DFT results

## RuCo3Ag (R3m)
BEEF-vdW results
net magnetic moment: 1.03 μB per atom

## yttrium scandate (Pnma), uniaxial strain ε = -1% along [001]
LDA results
calculated band gap: 4.45 eV
observed: YScO3 (amorphous): band gap 6.0 eV (film)

## AgLiAl₂Te₄ (I-4)
SG4 results
mean electron effective mass: 0.17 electron masses

## neptunium (P4/nmm)
PBEsol+SOC results
density of states within about 0.2 eV of the Fermi level: 2.417 states/eV per atom

## Zr₃V₃Ir₂ (Pmm2)
PET-MAD-S 1.6 (machine-learned potential) results
shear modulus (Hill average): 47.58 GPa
Young's modulus (Hill average): 129.2 GPa
Poisson's ratio (Hill average): 0.358
longitudinal speed of sound in a polycrystal: 4.619 km/s
transverse speed of sound in a polycrystal: 2.175 km/s
elastic Debye temperature: 284.9 K

## MnAl (Pm-3m)
r2SCAN results
volume: 13.9 Å³ per atom

## double perovskite strontium copper tellurate
r2SCAN results
largest spin moment on one atom: 0.677 μB
observed: ordered moment 0.69 μB (for Cu, at 1.5 K, by neutron diffraction)

## ordered MgSnP₀.₅As₁.₅ (Amm2)
PBEsol results
calculated band gap: 0.00 eV

## C₂H₆Cd (P2₁/c), under 2 GPa pressure
r2SCAN+D3(BJ) results
lowest optical phonon at the zone centre (negative if imaginary): 35.36 cm⁻¹

## ordered LiMg₀.₅Cd₀.₅Sb (P-4m2), lattice parameters set to Li₂MgCdBi₂ values
MACE-MPA-0+D3(BJ) (machine-learned potential) results
bulk modulus: 29 GPa

## SnGaBr5 (Immm)
r2SCAN results
formation energy: -0.82 eV per atom

## Zr₃PtNiAgAl₃ (P-62m)
HSE06 results
calculated band gap: 0.00 eV

## C₁₄H₁₄Cl₂N₂OZn (P-1), under 3 GPa pressure
HSE06+D3(BJ) results
calculated smallest direct gap: 2.612 eV

## LaScWO₆ (P312)
PET-OMat-S (machine-learned potential) results
volume: 14.3 Å³ per atom

## GaBPAs (R3m), biaxially strained by +2.4% in the (0001) plane
optB88-vdW results
volume: 18.5 Å³ per atom

## Rb3SbF6 (R3), +2% biaxial strain in the (0001) plane, other dimensions held
HSE06 results
remark: doubtful
mean electron effective mass: 1.84 electron masses

## LaYGeN₂O₂ (P3m1)
HSE06 results
remark: doubtful: two programs disagree under PBEsol
mean distance from the Ge site to its 2 nearest neighbours: 1.671 Å

## ordered Sr₀.₅Ca₀.₅IrO₃ (C2/m)
optB88-vdW results
remark: doubtful: it includes the strain energy of another functional's geometry
formation energy: -2.05 eV per atom

## Ti₃Ag₃Ni₂ (R-3m)
SevenNet-l3i5 (machine-learned potential) results
bulk modulus: 125 GPa

## α-TeO2 (P41212), +2% uniaxial strain along [001]
DD-r2SCANH results
calculated band gap: 4.76 eV
observed: unstrained TeO2 (P41212): optical gap 3.5 eV

## TaCrIrNi (Pmmm)
r2SCAN results
remark: doubtful
volume: 13.8 Å³ per atom

## ReWCr₁₀ (P-1), biaxially strained by +3% in the (001) plane
PET-OMat-S (machine-learned potential) results
volume: 12.8 Å³ per atom

## Zr₅PtFe₄ (P4/mmm), ferromagnetic configuration
PBEsol results
formation energy: -0.37 eV per atom

## SbSe (Imm2), (010) plane strained biaxially by -4.5%, remaining dimensions unchanged
LDA results
calculated band gap: 0.00 eV